- Hf3 K1 N1 O5 in Pmc2<sub>1</sub>, #26: GGA-PBE volume 12.9 Å³/atom
- ErCrO3 in Pnma: GGA-PBE volume 10.9 Å³/atom; vs experiment: volume 10.83 Å³/atom (diffraction)
- Al9 Mo1 in P6<sub>3</sub>/m, #176: r²SCAN density 3.24 g/cm³, energy above competing phases 221 meV/atom, cohesive energy 3.73 eV/atom, states at Fermi level 0.43 per eV per atom
- ReP2O7 in R-3: r2SCANh calculated band gap 3.17 eV